First-principles data

Calculations on Sn₂Au₁₀Ba₅Cs₂ (R3̄m) with DFT-PBE yield a V/N of 35.0 A^3/atom.
With r2SCAN+rVV10, we obtain for Si(BO3)Cl (P21) a V/N of 16.0 A^3/atom.
With DFT-r2SCAN, we obtain for AgAlO2 (Pna21) a V/N of 12.7 A^3/atom. Experimentally, it has a volume of 12.73 Å³/atom (diffraction).
Calculations on PtPb (P63/mmc) with r2SCAN+rVV10 yield a V/N of 21.9 A^3/atom. Measurements on it find a volume of 21.49 Å³/atom (diffraction).
Calculations on InSc₂TlS₄ (P6̄m2) with r2SCAN+rVV10 yield a V/N of 22.6 A^3/atom.
Calculations on Y₃O₃SCl (R3̄m) with DFT-r2SCAN yield a V/N of 17.8 A^3/atom.
With DFT-r2SCAN, we obtain for Ti₂PbSrO₆ (R3) a V/N of 12.2 A^3/atom.
Calculations on TlFe₂P₂ (I4/mmm) with DFT-r2SCAN yield a V/N of 19.4 A^3/atom.
Calculations on Na4BaO3 (C2/m) with DFT-r2SCAN yield a V/N of 16.0 A^3/atom.
With r2SCAN+rVV10, we obtain for Tc₂WGe (Fm3̄m) a V/N of 14.4 A^3/atom.
Calculations on PbTlPd (Fmmm) with DFT-r2SCAN yield a V/N of 23.1 A^3/atom.
With HSE06+D3, we obtain for Al₂CuTlTe₄ (I4̄m2) a V/N of 29.2 A^3/atom.
Calculations on HfNH (R3̄m) with r2SCAN+rVV10 yield a V/N of 10.5 A^3/atom.
Calculations on PdFe₂As₂Se₄ (P2₁/c) with r2SCAN+rVV10 yield a V/N of 17.1 A^3/atom.
Calculations on Au₉Cu₆Cs₂ (P4/mmm) with DFT-PBE yield a V/N of 21.0 A^3/atom.
With DFT-r2SCAN, we obtain for PtLi₂ (P6/mmm) a V/N of 13.3 A^3/atom. In the lab, PtLi2 (P6/mmm) shows a volume of 13.52 Å³/atom (diffraction).